Calculations on ordered Hg0.2Mg0.8Te (I-4) with r2SCAN yield a mass per unit volume of 4.563 g/cm^3, an average nearest-neighbour interatomic distance of 2.799 Å, an a of 10.25 Å, a length of lattice vector c of 6.484 Å and a mean bond length between the Mg site and its 4 nearest neighbours of 2.795 Å.
Calculations on the hafnium tin sulfide Hf3SnS8 (P2/m) with PBE+D3(BJ) yield a mass per unit volume of 5.748 g/cm^3, an average nearest-neighbour interatomic distance of 2.534 Å, an a of 8.509 Å, a length of lattice vector b of 3.613 Å, a length of lattice vector c of 8.588 Å and a conventional-cell β of 94.76 deg.
Calculations on the magnesium zinc tin oxide MgZn3SnO6 (R3m) (uniaxial ε_[1-100] = +1%, ε⊥ = 0) with PBE yield an average nearest-neighbour interatomic distance of 2.031 Å, a minimum first-shell distance around Zn of 2.018 Å and a longest Zn bond length in the first coordination shell of 2.286 Å.
Calculations on cubic Rb2MnF6 with PBE0 yield a net spin moment of 0.33 μB/atom.
With non-SCC DFTB (tight binding), we obtain for SiC (P63/mmc) an average volume per atom of 11.5 Å3/atom. Experimentally, SiC (R3m) has a volume of 10.35 Å³/atom (diffraction).
With PBE, we obtain for Pt3NiSi4 (Pm) a minimum first-shell distance around Si of 2.363 Å and a longest Si bond length in the first coordination shell of 2.748 Å.
With PBEsol, we obtain for CuNbO3 (R-3c) an electron effective mass of 0.51 m₀.
Calculations on Na2LiSbO4 (P-6m2) (biaxial ε∥ = -1%, (0001) plane) with PBEsol (remark: without LO-TO splitting) yield a maximum zone-center phonon frequency (no LO-TO splitting) of 797 1/cm.
Calculations on the strontium magnesium oxide Sr3MgO4 (P4/mmm) with SevenNet-0 (machine-learned potential) yield an average volume per atom of 16.0 Å3/atom.
Calculations on Cd3Sb2 (Pn-3m) with PBEsol yield a lowest zone-centre optic mode frequency (negative when imaginary) of -40.66 1/cm.
Calculations on maricite NaMnPO4 (Pnma) (-1.5% biaxial strain in the (100) plane) with PBEsol (remark: not the ground state) yield an average volume per atom of 11.6 Å3/atom. When unstrained NaMnPO4 (Pnma) is measured, the volume is 11.46 Å³/atom (diffraction).
With PBE, we obtain for CoNi2Pd (P3m1) a near-Fermi-level density of states (DOS, window half-width ≈ 0.2 eV) of 1.371 states/eV per atom, an average vF of 2.450 10⁵ m/s, a spin polarisation in the vicinity of the Fermi level of -76.52 % and a maximum site-projected spin moment of 1.846 μB.
With PBEsol, we obtain for Au an average volume per atom of 17.0 Å3/atom. When it is measured, the volume is 16.96 Å³/atom (diffraction).
Calculations on the gallium aluminum arsenide Ga4Al3As7 (Cm) (Cm-ordered, unlike-pair fraction 52%) with GFN1-xTB (tight binding) yield an average volume per atom of 23.0 Å3/atom.
With LDA, we obtain for the Cd-Bi compound Cd2Bi (P6/mmm) (constrained to the In2Bi lattice) (remark: doubtful) an average vF of 8.249 10⁵ m/s.
Calculations on ordered Cd0.5Zn0.5Te (P3m1) (uniaxial ε_[11-20] = -3%, ε⊥ = 0) with rev-vdW-DF2 yield a hole eff. mass (directional harmonic avg.) of 0.150 m₀, an E_strain of 5.638 meV atom⁻¹ and a uniaxial stress σ (positive in tension) of -1.914 GPa.
With PBE, we obtain for the barium strontium tin oxide Ba2SrSn3O9 (P4/mmm) an average volume per atom of 14.4 Å3/atom.
With PBEsol, we obtain for NbVO5 (Cm) (-3.6% biaxial strain in the (001) plane) an E_strain of 34.18 meV atom⁻¹ and a mean in-plane stress (negative in compression) of -10.72 GPa.
Calculations on a two-dimensional structure of cadmium tin oxide CdSn3O4 (constrained to the MgSn3O4 lattice) with PBEsol+U (remark: doubtful) yield an ionization energy of 5.36 eV.
With PET-OMAD-S+D3(BJ) (machine-learned potential), we obtain for the gallium aluminum arsenide Ga2AlAs3 (Imm2) (biaxial ε∥ = -2%, (001) plane) an average volume per atom of 21.7 Å3/atom.
With MACE-MPA-0 (machine-learned potential), we obtain for Ba4Zr3SnO12 (P4/mmm) (-1% biaxial strain in the (001) plane) an average volume per atom of 15.0 Å3/atom.
Calculations on a two-dimensional structure of tungsten telluride WTe2 with HSE06 (remark: doubtful: this k-mesh is coarse for a metal) yield a workfunction of 4.58 eV.
Calculations on the yttrium silver telluride YAgTe2 (P-421m) (uniaxial ε_[110] = +2%, ε⊥ = 0) with PBEsol yield a lowest zone-centre optic mode frequency (negative when imaginary) of 41.40 1/cm.
With r2SCAN, we obtain for the scandium indium gallium nitride Sc3InGa2N6 (P3m1) (under biaxial strain of -3.6% in the (0001) plane, other dimensions fixed) a lowest zone-centre optic mode frequency (negative when imaginary) of 87.69 1/cm, a mean high-frequency relative permittivity of 8.194 and a mean long-wavelength refractive index of 2.863.
Calculations on InLi3S2 (Cmme) with SCAN yield a calculated E_gap of 0.00 eV.
With r2SCANh, we obtain for ordered AlP0.25As0.5Sb0.25 (Amm2) a calculated E_gap of 1.58 eV.
With PBE, we obtain for the magnesium indium aluminum oxide MgInAlO4 (R3m) (under 1.5 GPa pressure) an average volume per atom of 11.4 Å3/atom.
With PBE, we obtain for the calcium hafnium tin oxide Ca2HfSnO6 (Fm-3m) a mass per unit volume of 5.759 g/cm^3, an average nearest-neighbour interatomic distance of 2.209 Å, an a of 8.173 Å and a mean bond length between the Ca site and its 12 nearest neighbours of 2.890 Å.
With r2SCAN, we obtain for ordered Cd0.5Zn0.5S0.5Se0.5 (Pmm2) (biaxial ε∥ = +0.75%, (100) plane) an E_strain of 0.931 meV atom⁻¹ and a mean in-plane stress (negative in compression) of 0.829 GPa.
With HSE06@PBE, we obtain for a sheet of GeBi2Te4 a calculated lowest direct band-gap energy E_dir of 0.967 eV.
Calculations on a two-dimensional structure of ordered Sn0.5Ge0.5HfO3 (isotropic in-plane strain of +1%) with PBEsol yield a hole eff. mass (directional harmonic avg.) of 1.280 m₀, an E_strain of 1.896 meV atom⁻¹ and an average in-plane stress σ2D (+ tensile, − compressive) of 1.423 N/m.
With rVV10, we obtain for Pb2SiN2Cl2 (C2/m) a calculated E_gap of 2.09 eV.